Simulation summary

tetragonal SrTiO<sub>3</sub> | DFT-PBEsol | lattice constant a: 5.498 Å | lattice constant c: 7.824 Å | density: 5.152 g/cm³ | mean distance to the nearest neighbour: 2.089 Å | shortest distance between two atoms: 1.953 Å [experiment: a = 5.507, c = 7.796 Å (50 K); SrTiO3 (Pm-3m): density 5.123 g/cm³ (298 K)]
CoCuSi<sub>2</sub> (Pmn2<sub>1</sub>), (100)-oriented surface, d<sub>slab</sub> = 5.1 Å | DFT-PBE | work function: 4.5 eV